Calculated properties

* TaVSe₅ [No. 107], under 1.5 GPa pressure: DFT-PBEsol change in volume -3.302 %
* Tl₄Ga₄S₃Se₅ [No. 156], +2% equibiaxial strain in (0001): PBE+D3(BJ) volume 27 Å³ per atom
* WCr₂B₃ [No. 12]: DFT (r2SCAN) (remark: doubtful: it includes the strain energy of another functional's geometry) energy relative to the Amm2 order 10.97 meV/atom
* ZrSiC₂ [No. 8]: GLLB-SC (remark: doubtful) mean electron effective mass 2.08 electron masses
* W₃MoS₆Se₂ [No. 44], -2% equibiaxial strain in (010): PBE+D3(BJ) calculated band gap 0.9 eV
* SnZnS₂ [No. 123]: RPBE volume 20 Å³ per atom
* TaV₂ [No. 227], cell parameters taken from ZrV₂: DFT-PBE density of states at the Fermi level 2.018 states/eV per atom
* CoPtNi₆ [No. 225]: EAM (force field) bulk modulus 198 GPa
* WGeSi [No. 8]: PET-OMat-S (machine-learned potential) volume 15 Å³ per atom
* TiWNi₂ [No. 123]: revPBE (remark: doubtful) net magnetic moment 0.0 μB per atom
* WReS₃Se [No. 156]: rVV10 net magnetic moment 0.0 μB per atom
* GeSe, sheet: HSE06@PBE calculated band gap 1.2 eV
* Pd₃TeO₆ [No. 146]: CHGNet 0.3.0 (machine-learned potential) (remark: doubtful: it relaxed to a cell whose proportions differ from the given one's by over 8%) lowest optical phonon at the zone centre (negative if imaginary) 77.64 cm⁻¹
* IrCo₃ [No. 221], cell parameters taken from TaCo₃: PW91 density of states within about 0.2 eV of the Fermi level 1.584 states/eV per atom, spin polarisation near the Fermi level -13.08 %, largest spin moment on one atom 1.362 μB
* MoSSe, sheet, in-plane εxx = εyy = +1%: DFT (r2SCAN) lowest optical phonon at the zone centre (negative if imaginary) 204.8 cm⁻¹
* Nb2FeC2 [P4/mbm]: DFT-PBE lattice constant a 5.811 Å, lattice constant c 3.216 Å
* ScCu₂GaO₄ [No. 164]: DFT-PBEsol formation energy -1.9 eV per atom
* Ti4Ga3Al [Pmmm]: DFT-PBEsol volume 15 Å³ per atom
* ordered Mg₀.₅Zn₀.₅O [No. 166], +2% [0001] uniaxial strain: DFT-PBEsol (remark: without LO-TO splitting) highest zone-center phonon frequency 609 cm⁻¹
* AlGa₂N₃ [No. 156]: PBE0@PBE calculated band gap 4.5 eV [experimental value: AlGa2N3 (alloy, P63mc): band gap 4.09 eV (film, photoluminescence peak)]
* LaTaO4 [Cmc21], +3.6% shear strain between [100] and [010]: DFT-PBE energy relative to the unstrained cell 2.891 meV/atom, shear stress 1.839 GPa
* In2PAs [P-4m2], +2.25% biaxial strain in the (001) plane: PBE+D3 (remark: without LO-TO splitting) highest zone-center phonon frequency 283 cm⁻¹
* NbSe2, sheet, -1% uniaxial strain along a shortest lattice vector: SCAN density of states within about 0.2 eV of the Fermi level 0.877 states/eV per atom
* ordered Mg₀.₅Zn₀.₅Se [No. 65]: SevenNet-l3i5 (machine-learned potential) lowest optical phonon at the zone centre (negative if imaginary) 24.70 cm⁻¹
* ordered NiGe₀.₅Si₀.₅ [No. 31]: DFT-PBE density of states within about 0.2 eV of the Fermi level 0.286 states/eV per atom
* RhPd [No. 123]: DFT-PBE volume 15 Å³ per atom
* Mn₃NiP [No. 123]: DFT-PBEsol (remark: not the ground state) density 5.903 g/cm³, mean distance to the nearest neighbour 2.243 Å, lattice constant a 4.170 Å, lattice constant c 4.117 Å, mean distance from the P site to its 6 nearest neighbours 2.076 Å
* YPd₃N₂I₂ [No. 9]: DFT-PBE formation energy -0.2 eV per atom
* Ti₃VO₈ [No. 186]: DFT (LDA) (remark: doubtful: it includes the strain energy of another functional's geometry) formation energy -3.2 eV per atom
* ordered Hf₀.₅Ti₀.₅Si₂ [No. 12]: LAK density of states within about 0.4 eV of the Fermi level 0.231 states/eV per atom
* tungstenite (tungsten disulphide) [No. 194]: rev-vdW-DF2 volume 18 Å³ per atom [experimental value: volume 17.68 Å³/atom (diffraction)]
* Hf2CoNi3Si4 [C222]: DFT-PBEsol lattice constant a 5.242 Å, lattice constant b 9.650 Å, lattice constant c 5.239 Å, density 8.826 g/cm³, mean distance to the nearest neighbour 2.362 Å